rock-salt TiC (Fm-3m), at 12 GPa by PBEsol (remark: without LO-TO splitting) → highest optical phonon frequency at Γ 582 cm⁻¹
AlN, ε_[11̄00] = -1.5%, uniaxial by PBEsol (remark: without LO-TO splitting) → highest optical phonon frequency at Γ 720 cm⁻¹ [experiment: AlN (F-43m): highest zone-centre phonon 646 cm⁻¹ (film, infrared spectroscopic ellipsometry)]
rock-salt ScN by PBEsol (remark: without LO-TO splitting) → highest optical phonon frequency at Γ 306 cm⁻¹ [experiment: ScN (Fm-3m): highest zone-centre phonon 340.7 cm⁻¹ (film, spectroscopic ellipsometry)]
defect chalcopyrite HgGa2Te4 (I-4) by PET-OMAD-S (machine-learned potential) (remark: without LO-TO splitting) → highest optical phonon frequency at Γ 216 cm⁻¹
WSrS₄ (I4₁/a) by PBE (remark: without LO-TO splitting) → highest optical phonon frequency at Γ 464 cm⁻¹
alpha-Zr (P63/mmc) by EAM (force field) (remark: without LO-TO splitting) → highest optical phonon frequency at Γ 181 cm⁻¹
ZrPtGe (F-43m) by PBEsol (remark: without LO-TO splitting) → highest optical phonon frequency at Γ 212 cm⁻¹
wurtzite SiC, pressure: 2 GPa by PBEsol (remark: without LO-TO splitting) → highest optical phonon frequency at Γ 837 cm⁻¹ [experiment: SiC (3C (zinc blende), F-43m) at ambient pressure: highest zone-centre phonon 797.5 cm⁻¹ (292 K, FTIR reflectance)]
ilmenite KSbO₃ by PET-OMAD-S (machine-learned potential) (remark: without LO-TO splitting) → highest optical phonon frequency at Γ 618 cm⁻¹
Sr₂PBr (R3̄m) by PBEsol (remark: without LO-TO splitting) → highest optical phonon frequency at Γ 234 cm⁻¹
diamond cubic Sn, (001) in-plane biaxial strain of +1%, no out-of-plane cell relaxation by r2SCAN (remark: without LO-TO splitting) → highest optical phonon frequency at Γ 184 cm⁻¹ [experiment: Sn (diamond cubic (alpha-Sn), Fd-3m): highest zone-centre phonon 198 cm⁻¹ (film, 300 K, Raman spectroscopy)]
zinc-blende BSb by PET-OMAD-S (machine-learned potential) (remark: without LO-TO splitting) → highest optical phonon frequency at Γ 591 cm⁻¹
TaNbC2 (P-3m1) by PBEsol (remark: without LO-TO splitting) → highest optical phonon frequency at Γ 622 cm⁻¹
ordered Cd₀.₅Zn₀.₅Te (R3m) by PET-OMAD-S (machine-learned potential) (remark: without LO-TO splitting) → highest optical phonon frequency at Γ 178 cm⁻¹
defect chalcopyrite Al₂HgSe₄ by PBEsol (remark: without LO-TO splitting) → highest optical phonon frequency at Γ 372 cm⁻¹
LiF, pressure: 10 GPa by PBEsol (remark: without LO-TO splitting) → highest optical phonon frequency at Γ 407 cm⁻¹ [experiment: LiF (Fm-3m) at ambient pressure: highest zone-centre phonon 305.2 cm⁻¹]
hexagonal Na₃Sb by PBEsol (remark: without LO-TO splitting) → highest optical phonon frequency at Γ 200 cm⁻¹
hexagonal MoP, ε_[112̄0] = -0.5%, uniaxial by PBEsol (remark: without LO-TO splitting) → highest optical phonon frequency at Γ 413 cm⁻¹ [experiment: unstrained MoP (P-6m2): highest zone-centre phonon 409 cm⁻¹ (single crystal, Raman at room temperature)]
CdTe by PBEsol (remark: without LO-TO splitting) → highest optical phonon frequency at Γ 142 cm⁻¹ [experiment: highest zone-centre phonon 141 cm⁻¹ (Raman scattering)]
hexagonal close-packed Zn by PBE (remark: without LO-TO splitting) → highest optical phonon frequency at Γ 140 cm⁻¹ [experiment: highest zone-centre phonon 4.57 THz (hcp, 80 K, Γ3+ mode)]
Cd2SSe (P-4m2) by PBEsol (remark: without LO-TO splitting) → highest optical phonon frequency at Γ 251 cm⁻¹
antifluorite Li2S (Fm-3m) by PET-OMAD-S (machine-learned potential) (remark: without LO-TO splitting) → highest optical phonon frequency at Γ 379 cm⁻¹ [experiment: highest zone-centre phonon 373 cm⁻¹ (powder, Raman spectroscopy)]
MoAs (I41md) by PET-OMAD-S (machine-learned potential) (remark: without LO-TO splitting) → highest optical phonon frequency at Γ 284 cm⁻¹
MgLaBN (P4/nmm) by PET-OMat-S (machine-learned potential) (remark: without LO-TO splitting) → highest optical phonon frequency at Γ 1083 cm⁻¹
ordered Sc₀.₅Al₀.₅N (P4/mmm) by PBEsol (remark: without LO-TO splitting) → highest optical phonon frequency at Γ 630 cm⁻¹
layered RhLiO₂ (R3̄m) by PBE (remark: without LO-TO splitting) → highest optical phonon frequency at Γ 492 cm⁻¹
B2 TlLa by PET-OMAD-S (machine-learned potential) (remark: without LO-TO splitting) → highest optical phonon frequency at Γ 78 cm⁻¹
YTlTe₂ (R3̄m) by PET-OMAD-S (machine-learned potential) (remark: without LO-TO splitting) → highest optical phonon frequency at Γ 176 cm⁻¹
Sc2InN3 (I4/mmm) by PET-OMAD-S (machine-learned potential) (remark: without LO-TO splitting) → highest optical phonon frequency at Γ 572 cm⁻¹
TiSiC₂ (P4̄m2) by PBEsol (remark: without LO-TO splitting) → highest optical phonon frequency at Γ 762 cm⁻¹
TaTiGe₂ (Pmmm) by PBEsol (remark: without LO-TO splitting) → highest optical phonon frequency at Γ 226 cm⁻¹
B2AlP2Sb (I-4m2) by PBEsol (remark: without LO-TO splitting) → highest optical phonon frequency at Γ 648 cm⁻¹